DFT results

PBEsol run on CaMg2Bi2 [P-3m1], uniaxially strained by +3% along [0001], zero transverse strain finished: directionally averaged hole effective mass (harmonic mean) = 0.101 m_e, ΔE vs. the undeformed cell = 4.624 meV atom⁻¹, σ (uniaxial, tension positive) = 1.770 GPa [measured: unstrained CaMg2Bi2 (P-3m1): hole mass 0.46 m_e (single crystal, density-of-states mass from room-temperature Seebeck and Hall data)]
PBE+D3(BJ) run on Hf3ZrS5Se3 [Cm] finished: directionally averaged hole effective mass (harmonic mean) = 0.263 m_e
r2SCAN run on CSiO4 [F-43m] (remark: doubtful) finished: directionally averaged hole effective mass (harmonic mean) = 1.422 m_e
r2SCAN run on Bi2S3, 2D form, constrained to the Bi2Se3 lattice (remark: doubtful) finished: directionally averaged hole effective mass (harmonic mean) = 0.769 m_e
rev-vdW-DF2 run on WO2Br2 [Pmma] finished: directionally averaged hole effective mass (harmonic mean) = 1.148 m_e
PBEsol run on SrBaZr2O6 [Pmm2] (remark: doubtful) finished: directionally averaged hole effective mass (harmonic mean) = 1.264 m_e
PBE+SOC run on GeS2, sheet finished: directionally averaged hole effective mass (harmonic mean) = 0.688 m_e
PBEsol run on ordered Sn0.5Si0.5O2 [I4_1md], (001) plane strained biaxially by -2.4% finished: directionally averaged hole effective mass (harmonic mean) = 1.277 m_e, ΔE vs. the undeformed cell = 13.88 meV atom⁻¹, mean in-plane normal stress in the tension-positive convention = -9.238 GPa
LDA run on K2RbBiCl6 [Fm-3m] finished: directionally averaged hole effective mass (harmonic mean) = 0.977 m_e
r2SCAN run on Ba2CaTi3O9 [P-3m1], constrained to the Ba2SrTi3O9 lattice (remark: doubtful) finished: directionally averaged hole effective mass (harmonic mean) = 1.194 m_e
r2SCAN+rVV10 run on Mg4Ga2O7 [P63/mmc], at 4 GPa finished: directionally averaged hole effective mass (harmonic mean) = 2.613 m_e
vdW-DF2 run on LiScF4 [R-3m], [0001], [1-100] shear strain component = +1.5% (remark: doubtful) finished: directionally averaged hole effective mass (harmonic mean) = 2.529 m_e
PBEsol run on Rb2AgSbO4 [P21/m] (remark: doubtful) finished: directionally averaged hole effective mass (harmonic mean) = 1.682 m_e
GLLB-SC run on Ga2AlN3 [Cmc2_1], (001) plane strained biaxially by -1.6% finished: directionally averaged hole effective mass (harmonic mean) = 0.649 m_e
GLLB-SC run on Ca5As3H [P6_3/mcm] finished: directionally averaged hole effective mass (harmonic mean) = 0.262 m_e
PBE+D3(BJ) run on LiH4BiO4 [P2/m] finished: directionally averaged hole effective mass (harmonic mean) = 1.129 m_e